Simulation summary

Compound & Symmetry & System & experiment & Method & Remark & Result \\
\hline
CuSCN & Pbca & - & - & r2SCAN0 & - & energy of formation 0.09 eV per atom \\
B1 silver fluoride & - & on the r2SCAN structure & band gap = 2.8 eV (4.8 K) & PBEsol-1/2 & - & theoretical band gap 1.95 eV \\
boron carbide & No. 8 & on the r2SCAN structure & B4C (R-3m): band gap = 2.09 eV (optical measurements) & r2SCANh & - & theoretical band gap 3.80 eV \\
TlAgTe$_{2}$ & No. 119 & - & formation enthalpy = -62.1 kJ/mol (298 K, EMF) & HSE06, corrected for spin-orbit coupling & - & energy of formation -0.01 eV per atom \\
rock-salt lutetium nitride & - & - & formation enthalpy = -339 kJ/mol (rock salt) & r2SCAN+rVV10 & - & energy of formation -2.16 eV per atom \\
alpha-Sb$_{5}$O$_{7}$I & - & on the r2SCAN+rVV10 structure & optical gap = 3.3 eV (2MC, single crystal, 298 K, optical absorption edge) & G₀W₀@r2SCAN & - & theoretical least direct gap 4.29 eV \\
arsenic triiodide & No. 148 & - & formation enthalpy = -58.2 kJ/mol (D0_5, trigonal, 298 K) & r2SCAN, corrected for spin-orbit coupling & - & energy of formation -0.20 eV per atom \\
orthorhombic copper germanate & - & - & - & B3LYP & - & energy of formation -1.38 eV per atom \\
sodium indate & No. 166 & - & - & BLYP & - & volume 13.3 Å³ per atom \\
sodium ditungstate & No. 64 & - & formation enthalpy = -574.8 kcal/mol (298 K) & DFT-HSE06 & - & energy of formation -2.17 eV per atom \\
rock-salt BaO & Fm-3m & - & shear modulus = 36 GPa (298 K), Poisson's ratio = 0.297 (rock salt, 298 K, adiabatic, Hill average of single-crystal constants, ultrasonic pulse), C11 = 125.7 GPa (single crystal, 293 K, ultrasonic), C12 = 48.1 GPa (single crystal, 293 K, ultrasonic) & optB86b-vdW & - & isotropic shear modulus 37.9 GPa; isotropic Young's modulus 97.6 GPa; isotropic Poisson's ratio 0.287; elastic constant C11 136 GPa; elastic constant C12 46.4 GPa; elastic constant C13 46.4 GPa \\
barium & No. 229 & - & longitudinal speed of sound = 2080 m/s (bcc, 293 K), transverse speed of sound = 1160 m/s, or 1.16 km/s (295 K), Debye temperature = 110 K (low temperature) & revPBE & - & longitudinal speed of sound 2.10 km/s; transverse speed of sound 1.24 km/s; Debye temperature 95.7 K \\
α-GeSe & Pnma & - & a = 10.84 Å (orthorhombic layered alpha phase, powder, Pnma setting, X-ray diffraction reference card, on the paper's own axes) & PBE0 & - & lattice constant a 11.148 Å; lattice constant b 3.817 Å; lattice constant c 4.552 Å \\
GdRh2Si2 & I4/mmm & - & - & vdW-DF2 & - & volume 17.9 Å³ per atom \\
permingeatite (Cu$_{3}$SbSe$_{4}$) & - & - & - & DFT-PBEsol & - & elastic constant C33 86.0 GPa; elastic constant C44 30.1 GPa; elastic constant C66 27.3 GPa \\
strontium peroxide & No. 139 & - & a = 5.03 Å (CaC2 type, larger face-centred tetragonal cell) & SCAN & - & lattice constant a 3.525 Å; lattice constant c 6.652 Å \\
fluorite-type strontium chloride & - & - & electronic permittivity = 2.7 (fluorite, 80 K) & revPBE+D3 & - & electronic permittivity 2.87 \\
rock-salt CrN & Fm-3m & on the r2SCAN structure & - & G₀W₀@HSE06 & - & theoretical least direct gap 2.01 eV \\
rock-salt RbI & Fm-3m & - & RbI (Fm-3m): highest zone-centre phonon = 76 cm⁻¹ (film, far-infrared transmission) & DFT-PBEsol & without LO-TO splitting & top optical phonon 74 cm⁻¹ \\
CsCl-type TmCd & Pm-3m & - & a = 3.66 Å & rVV10 & - & lattice constant a 3.708 Å \\
inverse Heusler Fe$_{2}$CoSi & No. 216 & - & - & PBE+D3 & - & spin moment of Fe 2.61 μB; spin moment of Co 1.06 μB \\
EuCd$_{2}$P$_{2}$ & No. 164 & - & saturation moment per atom = 1.38 μB (trigonal CaAl2Si2-type, 1.8 K, magnetometry) & DFT-PBE & - & net moment 1.40 μB per atom \\
bismuth oxyselenide & No. 139 & on the r2SCAN structure & - & LAK & - & theoretical band gap 1.10 eV \\
Ba5Nb4O15 & P-3m1 & - & a = 5.788, c = 11.778 Å (5H) & BLYP & - & lattice constant a 5.916 Å; lattice constant c 12.083 Å \\